{"formula": "BaLaIr", "sg": "P3m1", "xc": "SOGGA", "resistivity times mean free path, ρλ (in the basal plane) [10⁻¹⁶ Ω m²]": 32.54, "resistivity times mean free path, ρλ (along c) [10⁻¹⁶ Ω m²]": 48.74}
{"formula": "Cu2CdSiS4", "sg": "Pmn2_1", "xc": "r2SCAN meta-GGA", "longest distance from Cu to its first shell of neighbours [Å]": 2.320}
{"formula": "Ag2Al2STe3", "sg": "C2", "xc": "DD-r²SCANH", "calculated band gap [eV]": 2.46}
{"formula": "LiGeP", "sg": "P3m1", "xc": "r²SCAN-L", "volume [Å³ per atom]": 18.8}
{"formula": "Lu2SSe2", "sg": "Immm", "xc": "DFT-LDA", "hole mass (harmonic mean over directions) [m_e]": 0.309, "shear modulus (Hill average) [GPa]": 34.28, "Young's modulus (Hill average) [GPa]": 84.97, "Poisson's ratio (Hill average)": 0.239, "longitudinal speed of sound in a polycrystal [km/s]": 3.666}
{"formula": "Rb2NaP", "sg": "P6_3/mmc", "case": "(0001) plane strained biaxially by +0.75%", "xc": "HLE17", "calculated band gap [eV]": 0.91}
{"formula": "SnTi2Se6", "sg": "R-3", "xc": "HSE06+D3(BJ)", "energy of formation [eV per atom]": -0.93}
{"formula": "LuZnAl", "sg": "Imma", "xc": "DFT (PBEsol)", "energy of formation [eV per atom]": -0.42}
{"formula": "Ti2Ni2Si", "sg": "Immm", "xc": "r2SCAN meta-GGA", "density [g/cm³]": 5.976, "mean distance to the nearest neighbour [Å]": 2.374, "lattice constant a [Å]": 3.764, "lattice constant b [Å]": 4.773, "lattice constant c [Å]": 7.461, "mean distance from the Ti site to its 15 nearest neighbours [Å]": 2.849}
{"formula": "LuScAs2O8", "sg": "I-4", "xc": "HSE06+BSE", "remark": "doubtful", "binding energy of the lowest direct exciton [eV]": 0.719, "energy of the lowest bright exciton [eV]": 5.351, "refractive index at 589 nm with excitons": 2.058}
{"formula": "CrCo2", "sg": "P6_3/mmc", "xc": "DFT-LDA", "remark": "without LO-TO splitting", "top optical phonon [cm⁻¹]": 354}
{"formula": "Au2AgPd2Sn", "sg": "P-4m2", "case": "in the unit cell of Au2AgIn2Sn", "xc": "r2SCAN meta-GGA", "calculated band gap [eV]": 0.00}
{"formula": "PbSnSSe", "sg": "P2/m", "case": "(010) biaxial strain, ε∥ = +1.6%, ε⊥ = 0", "xc": "r2SCAN meta-GGA", "lowest optical phonon at the zone centre (negative if imaginary) [cm⁻¹]": -102.3}
{"formula": "Hg5S2Se2Te", "sg": "I-4m2", "xc": "PET-OMat-S (machine-learned potential)", "shear modulus (Hill average) [GPa]": 14.03, "Young's modulus (Hill average) [GPa]": 37.86, "elastic constant C11 [GPa]": 66.58, "elastic constant C12 [GPa]": 22.67, "elastic constant C13 [GPa]": 37.15, "elastic constant C33 [GPa]": 50.42}
{"formula": "Ca2MgCdO4", "sg": "Cmmm", "xc": "r2SCAN meta-GGA", "mean distance from Ca to its 6 nearest neighbours [Å]": 2.323}
{"formula": "NiRe2O8", "sg": "P-3m1", "case": "(0001) plane strained biaxially by +1%", "xc": "SCAN+rVV10", "volume [Å³ per atom]": 14.9}
{"formula": "YSeI", "sg": "Pmmn", "case": "(001) biaxial strain, ε∥ = -3%, ε⊥ = 0", "xc": "HLE16", "calculated band gap [eV]": 2.72}
{"formula": "Ga2NSb", "sg": "Pmc2_1", "case": "external pressure of 8 GPa", "xc": "HSEsol+SOC", "density of states within about 0.2 eV of the Fermi level [states/eV per atom]": 0.116}
{"formula": "CaYAsS", "sg": "R3m", "xc": "PET-OMat-S (machine-learned potential)", "energy of formation [eV per atom]": -1.77}
{"formula": "PbSbO2I", "sg": "I4mm", "xc": "GW (G₀W₀@PBEsol)", "calculated smallest direct gap [eV]": 2.603, "lab value": "PbSbO2I (alloy, I4/mmm): band gap = 2.48 eV (UV/Vis diffuse reflectance)"}
{"formula": "BiSO", "sg": "I4/mmm", "xc": "r2SCAN meta-GGA", "volume [Å³ per atom]": 18.9}
{"formula": "CaCoSn", "sg": "P4/nmm", "xc": "DFT (PBEsol)", "remark": "without LO-TO splitting", "top optical phonon [cm⁻¹]": 224}
{"formula": "KYS2", "sg": "R-3m", "case": "+2% biaxial strain in the (11-20) plane", "xc": "r2SCAN meta-GGA", "static permittivity": 11.5}
{"formula": "BaAgZn2Ga", "sg": "Imm2", "xc": "HSE06 hybrid DFT", "volume [Å³ per atom]": 23.3}